First-principles data

## W2B (space group I4/mcm)
PET-OMat-S (machine-learned potential) results
cell volume per atom: 12.4 Å^3/atom
observed: volume = 12.26 Å³/atom (diffraction)

## MgAgKS2 (space group P2/c)
DFT-LDA results
remark: doubtful: it relaxed to a cell whose proportions differ from the given one's by over 8%
ΔEf: -1.01 eV per atom

## ordered AlAs0.75Sb0.25 (space group R3m)
DFT-LDA results
lowest zone-centre optic mode frequency (negative when imaginary): 49.21 cm-1

## Ba2MnZn2As2O2 (space group I4/mmm)
r2SCAN+rVV10 results
near-Fermi-level density of states (DOS, window half-width ≈ 0.2 eV): 0.054 states/eV per atom
spin polarization near the Fermi level: 42.36 %
maximum site-projected spin moment: 4.162 μ_B

## Hf3GeC (space group Cmcm), in the Hf3SiC lattice
r2SCAN+rVV10 results
near-Fermi-level density of states (DOS, window half-width ≈ 0.2 eV): 0.444 states/eV per atom

## Zn4Mg3O7 (space group R3m), biaxially strained by +2% in the (0001) plane
r²SCAN results
remark: without LO-TO splitting
highest phonon wavenumber at q = 0 (without LO–TO splitting): 653 cm-1

## SnSe2 (space group I4/mmm)
r2SCAN+rVV10 results
cell volume per atom: 24.1 Å^3/atom
observed: SnSe2 (P-3m1): volume = 25.74 Å³/atom (diffraction)

## ordered HfS0.5SeTe0.5 (space group Pm)
rVV10 results
theoretical band-gap energy: 0.00 eV

## BiZrLa (space group P4/nmm)
GAM results
theoretical band-gap energy: 0.00 eV

## WVS4 (space group Amm2), in the NbWS4 lattice
BEEF-vdW results
near-Fermi-level density of states (DOS, window half-width ≈ 0.2 eV): 0.268 states/eV per atom
spin polarization near the Fermi level: -72.61 %
maximum site-projected spin moment: 0.940 μ_B

## Ni2Nb (space group I4/mmm)
vdW-DF3-opt1 results
near-Fermi-level density of states (DOS, window half-width ≈ 0.2 eV): 0.595 states/eV per atom
avg. Fermi velocity vF: 3.409 10⁵ m/s

## 2H-ZnS
DD-PBE0 results
theoretical band-gap energy: 3.48 eV
observed: band gap = 3.91 eV (2H, 2 K, gap at Gamma)

## ordered AlP0.8Sb0.2 (space group R3m), biaxially strained by -0.5% in the (0001) plane
r²SCAN results
cell length a: 3.943 Å
c lattice constant: 48.88 Å
D_calc: 2.881 g/cm3
mean nearest-neighbour distance: 2.391 Å
shortest bond length from Sb to its first coordination sphere: 2.547 Å
d_max from Sb to its first coordination shell: 2.649 Å

## ordered Ta2W0.5Mo0.5 (space group P4/mmm)
HSE results
ΔEf: -0.13 eV per atom

## Nb2SrKO6 (space group P4/mmm)
SevenNet-0 (machine-learned potential) results
Voigt–Reuss–Hill shear modulus: 83.54 GPa
VRH Young's modulus: 215.3 GPa
single-crystal elastic constant C11: 276.3 GPa
single-crystal elastic constant C12: 141.5 GPa
single-crystal elastic constant C13: 88.35 GPa
single-crystal elastic constant C33: 337.0 GPa

## Ir2HfSc2 (space group P-3m1)
BLYP results
ΔEf: -1.05 eV per atom

## GaAl4P3Se3 (space group Pmm2)
GGA-PBEsol results
bulk modulus B: 57 GPa

## Ag2Lu2Sr3O5Se2 (space group I4/mmm)
GGA-PBEsol results
orientationally averaged effective hole mass (harmonic average): 0.640 m_e
Voigt–Reuss–Hill shear modulus: 36.68 GPa
VRH Young's modulus: 96.38 GPa
single-crystal elastic constant C11: 144.6 GPa
single-crystal elastic constant C12: 93.06 GPa

## Ga2S2Se (space group Cc), biaxially strained by -1% in the (001) plane
Hartree-Fock results
cell volume per atom: 25.3 Å^3/atom

## Ru2Ge3 (space group P-4c2), at 12 GPa
r²SCAN results
remark: without LO-TO splitting
highest phonon wavenumber at q = 0 (without LO–TO splitting): 364 cm-1

## In3Pd2NiCa6 (space group Cmmm)
r²SCAN results
ΔEf: -0.46 eV per atom

## AuAlBa2 (space group P3m1)
SG4 results
ρλ figure of merit for basal-plane transport: 20.61 10⁻¹⁶ Ω m²
bulk resistivity × MFP, c direction: 27.83 10⁻¹⁶ Ω m²

## ordered ReSTe0.75Se0.25 (space group R3m), biaxially strained by +1% in the (0001) plane, cell otherwise fixed
r²SCAN results
lowest zone-centre optic mode frequency (negative when imaginary): 92.76 cm-1

## AlTi2N MAX phase
SCAN+rVV10 results
cell volume per atom: 13.0 Å^3/atom

## ordered In0.4Ga0.4Al0.2Sb (space group Imm2)
PET-OMAD-S+D3(BJ) (machine-learned potential) results
lowest zone-centre optic mode frequency (negative when imaginary): 32.94 cm-1
orientation-averaged phonon thermal conductivity at room temperature: 7.332 W/(m·K)
κl,avg (300 K, no isotope scattering): 7.375 W/(m·K)

## GaIn3NSb3 (space group Pm)
PET-OMat-S (machine-learned potential) results
remark: without LO-TO splitting
highest phonon wavenumber at q = 0 (without LO–TO splitting): 440 cm-1

## VIr2Rh (space group P4/mmm), -1% biaxial strain in the (110) plane
optB88-vdW results
lowest zone-centre optic mode frequency (negative when imaginary): 113.8 cm-1

## HfZrRh2Sb2 (space group R3m)
HSE results
theoretical band-gap energy: 1.52 eV

## Cs2MgI3Cl (space group Immm)
GGA-PBEsol results
polycrystalline shear wave velocity: 1.169 km/s
elastic-constant Debye temperature TD: 114.2 K

## In2SeBr6 (space group I4/m)
GGA-PBEsol results
cell volume per atom: 29.4 Å^3/atom

## delta-SnAu
r²SCAN results
remark: without LO-TO splitting
highest phonon wavenumber at q = 0 (without LO–TO splitting): 158 cm-1

## K2CsCl3 (space group P-3m1)
GGA-PBEsol results
static dielectric constant κ: 5.6